{"compound": "LaPdNiP2", "space_group": "I-4m2", "method": "PBEsol", "bulk modulus [GPa]": 142}
{"compound": "Ta5NbCN2", "space_group": "P3m1", "method": "PBEsol", "bulk modulus [GPa]": 276}
{"compound": "PtAl7", "space_group": "Fm-3m", "method": "EAM (force field)", "bulk modulus [GPa]": 102}
{"compound": "KNa2Ag3SbP", "space_group": "R3m", "method": "PET-OMAD-S (machine-learned potential)", "bulk modulus [GPa]": 29}
{"compound": "Mg2Cd4SeTe5", "space_group": "P3m1", "method": "GAM", "bulk modulus [GPa]": 31}
{"compound": "L12 trititanium aluminide", "method": "PET-OMAD-S (machine-learned potential)", "bulk modulus [GPa]": 104, "experiment": "Ti3Al (P63/mmc): bulk modulus 113 GPa"}
{"compound": "AlSn3C3N", "space_group": "Pm", "method": "SevenNet-0 (machine-learned potential)", "bulk modulus [GPa]": 153}
{"compound": "Mg2Zn3Se5", "space_group": "R3m", "method": "MACE-MPA-0 (machine-learned potential)", "bulk modulus [GPa]": 52}
{"compound": "Ca3Mg3Ga2", "space_group": "P-62m", "method": "PET-OMAD-S (machine-learned potential)", "bulk modulus [GPa]": 33}
{"compound": "KNbF6 (potassium hexafluoroniobate)", "space_group": "Fm-3m", "method": "PBEsol", "bulk modulus [GPa]": 17}
{"compound": "Mo6RuNi", "space_group": "Pm-3", "method": "MACE-MPA-0 (machine-learned potential)", "bulk modulus [GPa]": 268}
{"compound": "ZnNiGaAl", "space_group": "P4mm", "method": "HSE06", "bulk modulus [GPa]": 112}
{"compound": "ZnAlBS4", "space_group": "I-4", "method": "LDA", "bulk modulus [GPa]": 71}
{"compound": "ordered In0.25Ga0.25Al0.5Sb0.25As0.75", "space_group": "Cm", "method": "PET-OMat-S (machine-learned potential)", "bulk modulus [GPa]": 54}
{"compound": "HfSn3O8", "space_group": "Pmmm", "method": "PBEsol", "bulk modulus [GPa]": 200}
{"compound": "NbVPt8", "space_group": "Cmmm", "method": "PBEsol", "bulk modulus [GPa]": 273}
{"compound": "Mg2Zn4SeS4Te", "space_group": "P3", "method": "PBEsol", "bulk modulus [GPa]": 63}
{"compound": "CaZrTeO6", "space_group": "P312", "method": "PBEsol", "bulk modulus [GPa]": 99}
{"compound": "ordered TiMoS2.5Se1.5", "space_group": "P3m1", "method": "rVV10", "bulk modulus [GPa]": 49}
{"compound": "ordered CuCd0.5Zn0.5O2", "space_group": "I-42m", "method": "r²SCAN", "bulk modulus [GPa]": 148}
{"compound": "Ti3CrN4", "space_group": "Pm-3m", "method": "MACE-MPA-0 (machine-learned potential)", "bulk modulus [GPa]": 226}
{"compound": "YAu4In", "space_group": "Cmmm", "method": "PET-OMat-S (machine-learned potential)", "bulk modulus [GPa]": 98}
{"compound": "La2W4Pb3SiC2", "space_group": "I4mm", "method": "PBEsol", "bulk modulus [GPa]": 124}
{"compound": "BaZn2Al2", "space_group": "P4/mmm", "method": "PBEsol", "bulk modulus [GPa]": 56}
{"compound": "CaSnSe2", "space_group": "R-3m", "method": "PET-OMat-S (machine-learned potential)", "bulk modulus [GPa]": 47}
{"compound": "Ti2TaRe3", "space_group": "P3m1", "method": "MACE-MPA-0 (machine-learned potential)", "bulk modulus [GPa]": 267}
{"compound": "CuAg", "space_group": "P6/mmm", "method": "SOGGA", "bulk modulus [GPa]": 111}
{"compound": "ordered NbOI1.5Br0.5", "space_group": "P1", "method": "HSE06+D3(BJ)", "bulk modulus [GPa]": 36}
{"compound": "SiO2 (silica)", "space_group": "C222_1", "method": "r²SCAN", "bulk modulus [GPa]": 20, "experiment": "SiO2 (amorphous, fused silica): bulk modulus 37 GPa (298 K, adiabatic)"}
{"compound": "Ag2ZnSiS2TeSe", "space_group": "P1", "method": "MACE-MPA-0 (machine-learned potential)", "bulk modulus [GPa]": 47}
{"compound": "Ti2NbSn", "space_group": "Ama2", "method": "MACE-MPA-0 (machine-learned potential)", "bulk modulus [GPa]": 121}
{"compound": "MoSi2C3", "space_group": "I-4m2", "method": "PBEsol", "bulk modulus [GPa]": 220}